1. IrPtAl2 in Fm-3m, 1 + 1 superlattice: HSE06 density of states within about 0.4 eV of the Fermi energy 0.445 states/eV per atom
2. ordered Zn0.5Cd0.5SbP in Pm, 1/1 SL: r2SCAN density of states within about 0.4 eV of the Fermi energy 0.330 states/eV per atom
3. HfRuGe in P-6m2: MS-B86bl cell volume per atom 16.4 Å3/atom
4. HfNiCuAl in P-3m1: vdW-DF-cx density of states within about 0.4 eV of the Fermi energy 0.475 states/eV per atom
5. Sr2MgH6 in P-3m1: HSE06 (remark: doubtful) hole effective mass (harmonic mean over directions) 0.846 m0
6. In2Al2N3As in P3m1: MACE-MPA-0 (machine-learned potential) cell volume per atom 16.0 Å3/atom
7. BaSrMg2P2H2 in P3m1, 1 + 1 superlattice: PET-OMat-S (machine-learned potential) ΔEf -0.79 eV/atom
8. ordered Cr3Sn0.5Ge0.5 in P-6m2, 1/1 SL: HSE06 density of states within about 0.4 eV of the Fermi energy 0.441 states/eV per atom
9. ZrTiGe4 in P2/c, 2 + 2 superlattice: PBEsol calculated Eg 0.00 eV
10. Os4Ga in I4/m: optPBE-vdW density of states within about 0.4 eV of the Fermi energy 1.022 states/eV per atom
11. ordered Sr0.5Ca0.5NbO3 in P4/mmm, 1/1 SL: PBEsol θD from elastic constants 542.9 K
12. ordered MgS0.5Te0.5 in I-42d: RS-DDH calculated Eg 3.69 eV
13. Hf2GaC in R-3m: r2SCAN a-axis lattice constant 3.278 Å, lattice parameter c 20.80 Å, ρ 11.30 g/cm^3, average distance from each atom to its closest neighbor 2.429 Å, mean nearest-neighbour (NN) distance of gallium for a coordination number of 12 3.096 Å
14. AgAuCu4 in C2/m, 2/2 SL: BLYP (remark: doubtful: it includes the strain energy of another functional's geometry) ΔEf 0.08 eV/atom
15. ZnCN2 in R-3m: PET-OMAD-S (machine-learned potential) cell volume per atom 10.5 Å3/atom [experiment: ZnCN2 (I-42d): volume = 13.16 Å³/atom (293 K, diffraction)]
16. GeP, nanosheet, parallel-stacked bilayer with P directly above non-interfacial P: LDA calculated Eg 0.74 eV